DFT results

Task: estimate the HSEsol result for ordered Sc0.75Al0.25N [#65] (under biaxial strain of -0.8% in the (001) plane).
Answer: calculated band gap 1.1 eV

Q: What does DFT (PBE) give for Co4GeTi [#187] (5 GPa)?
A: The relative volume change is -2.586 %.

Task: estimate the TPSS result for TaSiC2 [#186].
Answer: mean density of states in a window of roughly ±0.2 eV centred on EF 0.334 states/eV per atom

Q: What does DFT (PBE) give for MgZnO2 [Cmmm] (+1.6% biaxial strain in the (001) plane)?
A: The calculated smallest valence-to-conduction band gap at the same k-point is 1.987 eV.
In the lab, MgZnO2 (alloy, P63mc) shows a band gap of 4.5 eV (film).

Task: estimate the DFT (PBEsol) result for LuBiAl2O6 [#123].
Answer: cell volume per atom 10 Å3/atom

Task: estimate the DFT-LDA result for AuBr [#138] (ε_[100] = +2%, uniaxial).
Answer: calculated band gap 1.4 eV

Task: estimate the WC result for ZrTi2VSi8 [Pmm2].
Answer: mean density of states in a window of roughly ±0.4 eV centred on EF 0.424 states/eV per atom

Q: What does DFT (PBE) give for Pd3Cu3Sn2 [R-3m]?
A: The formation energy is -0.2 eV per atom.

Q: What does optB88-vdW give for Co3RuSi4 [R3]?
A: The magnetic moment is 0.1 μ_B/atom.

Q: What does DFT-LDA give for rock-salt ScS [#225]?
A: The compression modulus is 124 GPa.

Task: estimate the HSE06@PBE result for a 2D sheet of MoSSe (remark: doubtful).
Answer: valence band maximum below the vacuum level 6.1 eV

Q: What does hybrid DFT (HSE06) give for ilmenite-type MgMnO3 (remark: not the ground state)?
A: The maximum local spin moment is 2.670 μ_B.
In the lab, it shows an ordered moment of 2.527 μB (for Mn, 3 K, powder neutron diffraction).